DFT results

formula; space group; theory; cell volume per atom [Å³ per atom]; experiment
Cd2Hg4Zn6Te9Se3; Fmm2; Stillinger-Weber (force field); 29.4; -
Li2BaSiTe4; I-42m; DFT-r2SCAN; 31.9; -
Cu4SnPb7; P-43m; PET-OMat-S (machine-learned potential); 25.5; -
Ca6SbP5; P31m; PET-OMat-S (machine-learned potential); 25.8; -
TaNi5; C2/m; MACE-MPA-0 (machine-learned potential); 12.0; -
AgAl8; I4/mmm; PET-OMAD-S (machine-learned potential); 16.3; -
TiV3Mo4Pd4; I4mm; SevenNet-0 (machine-learned potential); 15.0; -
MgZnSSe; Pm; DFT-PBEsol; 22.5; -
Sc3In2Te6; C2/m; DFT-PBEsol; 30.1; -
CaTaNb2O8; Cm; MACE-MPA-0 (machine-learned potential); 14.9; -
NbW3Mo6; P2_1/m; SevenNet-l3i5 (machine-learned potential); 16.2; -
Nb4Cu8AlGa3; I4/mmm; DFT-r2SCAN; 13.9; -
Cs2Ca2H2ClF3; Fmmm; PET-MAD-S 1.6 (machine-learned potential); 21.2; -
Zn2Ge2Sb3P; C2; PET-OMat-S (machine-learned potential); 27.0; -
zircon-type lutetium vanadate; I4_1/amd; DFT-PBEsol; 12.6; volume = 12.80 Å³/atom (298 K, diffraction)
Cu2MoBr6; R-3; rVV10; 26.1; -